Q: What does DFT (r2SCAN) give for CsAsO<sub>3</sub> (No. 36)?
A: The volume is 22 Å³/atom.

Q: What does PBEsol, Reuss's bound at 300 K give for Ga<sub>3</sub>Al<sub>2</sub>SiSb<sub>4</sub> (No. 1)?
A: The Reuss bulk modulus at 300 K by PBEsol is 53.5 GPa.

Task: estimate the hybrid DFT (HSE06) result for GaAlTeO6 (P42nm).
Answer: net moment 0.0 μB/atom

Task: estimate the hybrid DFT (HSE06) result for K3V5O14 (P31m).
Answer: computed least direct gap 3.62 eV

Q: What does DFT (r2SCAN) give for SmSI (No. 166)?
A: The mean electron mass is 1.43 m_e.

Q: What does DFT-PBEsol give for Zr<sub>2</sub>PdN (No. 63)?
A: The density is 8.34 g/cm³ and the states at Fermi level is 0.88 per eV per atom.

Q: What does DFT (r2SCAN) give for Pb<sub>2</sub>RhF<sub>7</sub> (No. 14)?
A: The computed band gap is 2.3 eV.

Q: What does a calculation of effective masses (r2SCAN on HSE06's structure, without spin-orbit coupling) give for cubic perovskite BaSnO<sub>3</sub>?
A: The mean hole mass is 1.93 mₑ, the density-of-states mass of the electrons is 0.20 mₑ, the electron mass in the lightest direction is 0.20 mₑ, the electron mass in the heaviest direction is 0.20 mₑ, the electrons' distance to the next band at their edge is 3.90 eV and the density-of-states mass of the holes is 6.41 mₑ.
In the lab, BaSnO3 (cubic perovskite, Pm-3m) shows an electron mass of 0.19 m_e (film, 1.6e+19 carriers per cm³, n-type, at or below this carrier density).

Task: estimate the DFT (r2SCAN) result for Zr<sub>2</sub>Se<sub>3</sub> (No. 12).
Answer: density 5.99 g/cm³, energy above competing phases 12 meV/atom, cohesive energy 5.37 eV/atom and states at Fermi level 0.50 per eV per atom

Task: estimate the evGW0 result for Sr<sub>2</sub>Sb<sub>2</sub>O<sub>2</sub>Se<sub>3</sub> (No. 12).
Answer: computed band gap 1.4 eV
Experimentally, Sr2Sb2O2Se3 (P21/c) has an optical gap of 1.72 eV (at an unstated temperature, by diffuse reflectance, on a powder).

Q: What does r2SCAN, of the electrons alone, at long wavelengths give for Y2SiO4(CN2) (P-1)?
A: The birefringence is 0.270 and the refractive index is 1.929.

Task: estimate the hybrid DFT (HSE06) result for LiSr3TaO6 (R-3c).
Answer: energy of formation -2.9 eV/atom

Task: estimate the r2SCAN+U result for MnFeF4 (P-4m2).
Answer: largest atomic moment 4.30 μB, magnetisation 0.00 T and lead of parallel spins over the best other order -10 meV per magnetic atom

Q: What does r2SCAN+rVV10 give for Na<sub>5</sub>VS<sub>4</sub>Cl<sub>2</sub> (No. 38)?
A: The energy of formation is -1.5 eV/atom.

Q: What does DFT-PBEsol give for Ac<sub>3</sub>In (No. 221)?
A: The density is 9.17 g/cm³ and the states at Fermi level is 1.39 per eV per atom.

Task: estimate the HSE06+D3 result for NaZn<sub>4</sub>AsTe<sub>3</sub> (No. 186).
Answer: computed least direct gap 2.10 eV, computed band gap with spin-orbit coupling 1.85 eV, density 5.58 g/cm³ and energy above competing phases 32 meV/atom